DD-r2SCANH run on HT-clinoenstatite magnesium metasilicate finished: excess of the least direct gap over the band gap by DD-r2SCANH = 0.15 eV
r2SCAN meta-GGA run on tetragonal Ba1 K1 O6 Sc1 W1 [P42/mmc] finished: volume = 13 Å³ per atom
r2SCAN+rVV10 run on monoclinic In2 Mg1 P4 S12 [P2] finished: shear modulus = 17 GPa, Young's modulus = 43 GPa
r2SCAN meta-GGA run on orthorhombic Ge1 Mg1 O5 Sr2(100) surface [Ima2] finished: surface energy = 1.2 J/m²
r2SCAN meta-GGA run on cubic Al4 Ce1 Cu3 O12 [Im-3] (remark: the magnetic order is undecided) finished: largest atomic moment = 0.23 μB, magnetisation = 0.06 T, size of the spin polarisation at Fermi level = 100 %, lead of parallel spins over the best other order = 1 meV per magnetic atom
r2SCAN meta-GGA run on orthorhombic Bi1 Ge1 Hf2 Lu1 Pt3 Sn1(311) surface [C2221] (remark: may be polar) finished: surface energy = 1.6 J/m²
r2SCAN meta-GGA run on rhombohedral C2 W1 Zr1 [R-3m], H in an interstitial position (remark: in a cell of 12 atoms) finished: binding energy of one added H atom = -1.27 eV, volume that one added H atom takes up = 5.7 Å³
r2SCAN+rVV10 run on Nb3S4 [Pnnm], (411) surface finished: work function = 4.1 eV
r2SCAN meta-GGA run on tetragonal Ru1 Sn4 Sr1 [I4/mcm] finished: formation energy = -0.3 eV per atom
r2SCAN+rVV10 run on tetragonal Pt1 Tl2 [I4/mcm] finished: formation energy = -0.1 eV per atom
r2SCAN meta-GGA run on orthorhombic Hf1 Pb1 S3(010) surface [Pnma] finished: surface energy = 0.5 J/m²
r2SCAN, against HSE06's band edges run on rhombohedral Ga1 P1 S1 Zn1 [R3m], Si on the P site finished: Si's acceptor level above the valence-band top = 0.58 eV, defect's deepest level, from the nearer band edge = 0.58 eV
r2SCAN meta-GGA run on In3Ir(BO3)4 [P-1] finished: formation energy = -2.1 eV per atom
r2SCAN+rVV10 run on monoclinic Mg3 N6 Sb2 Zn1 [P21] finished: density = 4.86 g/cm³, energy above competing phases = 30 meV/atom, cohesive energy = 3.90 eV/atom
r2SCAN meta-GGA run on HfMo7 [C2/m] finished: formation energy = 0.0 eV per atom
r2SCAN meta-GGA run on trigonal Ge2 O12 Sr4 Ti1 Zr1 [P3221] finished: formation energy = -3.0 eV per atom
r2SCAN meta-GGA run on tetragonal Ca8 Ni1 O72 Sr16 Ti23 [P4/mmm] finished: formation energy = -3.4 eV per atom
r2SCAN meta-GGA run on Ni [P4132] finished: volume = 11 Å³ per atom [lab value: Ni (Fm-3m): volume 10.94 Å³/atom (diffraction)]
r2SCAN+rVV10 run on orthorhombic In4 Ni1 [Cmce] finished: density = 7.74 g/cm³, energy above competing phases = 57 meV/atom, cohesive energy = 3.17 eV/atom, states at Fermi level = 0.50 per eV per atom
GGA-PBEsol run on monoclinic As3 In3 Mg1 Te1 [C2/m] finished: volume = 29 Å³ per atom
r2SCAN meta-GGA run on orthorhombic F4 Mg1 Zn1 [Cmmm] finished: formation energy = -3.2 eV per atom
r2SCAN meta-GGA run on tetragonal La1 Sn1 [I41/amd] finished: bulk modulus = 58 GPa
PBE0 run on Zr2W2C3 [C2/m] finished: calculated band gap = 0.0 eV
r2SCAN+U run on NiTiO3 [R3c], (11-26) surface (remark: may be polar) finished: surface energy = 1.6 J/m²